DFT results

In$_{2}$GaAlO$_{6}$ in R3, +3% biaxial strain in the (11-20) plane, other dimensions held by HSE06@PBE → calculated E$_{g}$^dir 3.352 eV
beta-quartz SiO$_{2}$, +1.5% biaxial strain in the (10-10) plane by HSE06@PBE → calculated E$_{g}$^dir 7.521 eV [experiment: unstrained SiO2 (P42/mnm): optical gap 8.75 eV (single crystal, 290 K, optical absorption threshold)]